ScAlN2 [C2/m] by DFT-LDA → volume 9.6 Å³ per atom
La2FeAlO6 [P4/mmm] by GGA-PBE → lattice constant a 3.821 Å, lattice constant c 7.719 Å, density 6.728 g/cm³, mean distance to the nearest neighbour 2.066 Å
Ga2BAs3 [P3m1] by GGA-PBE → bulk modulus 73 GPa
MgZn6Se7 [R3m], +0.8% isotropic strain within the (0001) plane by GGA-PBE → volume 24.3 Å³ per atom
V2TaNbO8 [C222], -1.5% isotropic strain within the (001) plane by GGA-PBE → lattice constant a 5.425 Å, lattice constant b 9.690 Å, lattice constant c 5.598 Å, density 5.685 g/cm³, mean distance to the nearest neighbour 1.987 Å, shortest distance from O to its first shell of neighbours 1.980 Å
Tb2CrMnO6 [P21/c] by r²SCAN (remark: 4f levels left out) → calculated gap between filled and empty bands at the mesh's k-points, which can be wider than the band gap (0 if under 0.1 eV) 0.50 eV
baddeleyite TiO2 by GGA-PBE → volume 10.0 Å³ per atom [measured: volume 8.68 Å³/atom (diffraction)]
HfTiN2 [C2/m], +1.6% biaxial strain in the (001) plane by MACE-MPA-0 (machine-learned potential) → volume 11.0 Å³ per atom
ZrGeTe [P4/nmm], +2.4% uniaxial strain along [001], other dimensions held by PET-OMat-S+D3(BJ) (machine-learned potential) → lowest optical phonon at the zone centre (negative if imaginary) 95.54 cm⁻¹
CoNi2Pd [P2/m] by SevenNet-l3i5 (machine-learned potential) → formation energy 0.09 eV per atom
HgCdSeTe [Pmm2] by GGA-PBEsol → volume 31.5 Å³ per atom
Co3Ni2Ru [P-3m1] by rev-vdW-DF2 → calculated band gap 0.00 eV
TlGaPAs [Pmm2], -0.75% isotropic strain within the (001) plane by MACE-MPA-0 (machine-learned potential) (remark: without LO-TO splitting) → highest zone-center phonon frequency 289 cm⁻¹
TiCo6Ge4Si2 [P-6m2] by PET-OMat-S (machine-learned potential) → formation energy -0.39 eV per atom
FeMn2CSn [P4/mmm] by MACE-MPA-0 (machine-learned potential) (remark: without LO-TO splitting) → highest zone-center phonon frequency 512 cm⁻¹
In [R-3m] by GGA-PBEsol → density of states within about 0.4 eV of the Fermi level 0.422 states/eV per atom
SnSi4C5 [I-4m2], +0.75% isotropic strain within the (100) plane by GGA-PBE → volume 11.7 Å³ per atom
B2 ScAl [Pm-3m], +1.2% isotropic strain within the (001) plane by PET-OMAD-S (machine-learned potential) → volume 18.8 Å³ per atom
BaSrTi2O6 [P4/mmm], [001] axis strained uniaxially by -0.75% by PET-OMAD-S (machine-learned potential) → energy relative to the unstrained cell 0.576 meV/atom, uniaxial stress, positive in tension -2.040 GPa
Y4Al4Ge3Si [Amm2], +2% isotropic strain within the (001) plane by GGA-PBE → calculated band gap 0.00 eV
KCdSb [P4/nmm] by GGA-PBEsol → volume 31.1 Å³ per atom
ScIn2GaO6 [R3] by GGA-PBE → bulk modulus 164 GPa
Zn6S5Se [P-4m2] by HSE06+D3(BJ) → calculated smallest direct gap 3.166 eV
Sr2CrReO6 [Fm-3m], +3% isotropic strain within the (111) plane by PW91 (remark: doubtful) → net magnetic moment 0.10 μB per atom [measured: Sr2CrReO6 (Fm-3m): saturation moment per atom 0.129 μB (film, magnetometry)]